Simulation summary

formula; symmetry; case; method; remark; result; measured
rutile VO2; P42/mnm; (100) surface, 9.2 Å film; PET-OMat-S (machine-learned potential); -; E_surf 1.0 J/m^2; -
Ge₄S₂SeTe; Pm; neutral vacancy on the germanium sublattice (site 1 of 4), pure-element reservoirs, 32-atom supercell; GGA-PBEsol; doubtful: it includes the strain energy of another functional's geometry; E_form 1.2 eV; -
Hf3ZrSe8; P2/m; -; PBE+D3(BJ); -; mean spacing of neighbouring layers 6.067 Å; -
Cd₂Zn₂Sn₃GeO₁₂; R3; -; GGA-PBEsol; -; E_f -1.6 eV per atom; -
SnGeS2; Pmc21; sheet, 3 layers; rev-vdW-DF2; -; calculated bandgap energy 0.7 eV; -
HfSnS2Se2; Pm; sheet, 2 layers; HSE; doubtful: the gap is so narrow that the bands may be crossed or inverted; calculated bandgap energy 0.1 eV; -
Bi₃SbTe₆; Pm; nanosheet, 1L nanosheet; HSE06@PBE; -; ionization energy 5.5 eV; -
O1-NiO₂; P3̄m1; nanosheet, 2L; LDA; -; calculated bandgap energy 0.9 eV; -
CsMgCl₃; -; (112̄0) surface slab, roughly 7 angstroms thick, using the ordered phase's crystallographic axes; PBEsol+D3(BJ); -; ionization energy 6.8 eV; -
(110)-oriented MgCdO₂ surface; P4/mmm; 11.5 Å slab; PET-OMAD-S (machine-learned potential); -; E_surf 0.6 J/m^2; -
CrB-type CaSi; -; -; PBE+D3(BJ); doubtful; mean Fermi speed 3.530 10⁵ m/s; -
(112̄0)-oriented SrCdSnH₂ surface; P3m1; 9.5 Å slab; RPBE; -; ionization energy 3.9 eV; -
2H-WSSe; P63mc; sheet, 1 layer; r2SCAN+rVV10; doubtful; ionization energy 6.0 eV; -
Al2PAs; Pmn21; neutral Al vacancy (next to 3 As and 1 P), 32-atom cell, from the pure elements; PET-OMat-S (machine-learned potential); -; E_form 4.4 eV; -
Cu2O; Pn-3m; (111) surface, 12.4 Å film; HSE03; -; ionization energy 5.5 eV; ionisation energy = 5.54 eV (cuprite, simple cubic, (111) face, 300 K, photoemission with 6 eV laser light)
WTiS₂Te₂; P6̄m2; neutral tungsten-on-titanium antisite, simulation box of 24 atoms; PBE+D3(BJ); -; "average outward relaxation of the first-neighbor shell around the defect -0.023 Å; largest displacement magnitude among host-lattice atoms 0.031 Å"; -
rock-salt TiN; Fm-3m; neutral N interstitial, 32-atom cell, Ti-rich; PET-OMat-S (machine-learned potential); -; E_form 8.1 eV; -
Mo₂S₃Se; P2₁/m; nanosheet, 1L nanosheet; LAK; doubtful; ionization energy 5.7 eV; -
GaGeTe; -; nanosheet; HSE; -; electron affinity χ 4.0 eV; -
(0001)-oriented α-quartz SiO₂ surface; -; 9.1 Å slab; LDA; -; ionization energy 8.7 eV; SiO2 (amorphous): ionisation energy = 9.4 eV
(110)-oriented CsCl-type BeNi surface; -; 7.3 Å slab; SevenNet-l3i5 (machine-learned potential); -; E_surf 2.2 J/m^2; -
ZrTi₄N₅; Immm; -; SevenNet-l3i5 (machine-learned potential); without LO-TO splitting; highest-frequency Γ mode without LO–TO splitting 576 cm⁻¹; -
InAl₆; C2/m; -; PET-OMAD-S (machine-learned potential); -; incompressibility 69 GPa; -
NiCo₂Si₆; Immm; -; GGA-PBEsol; -; E_f -0.6 eV per atom; -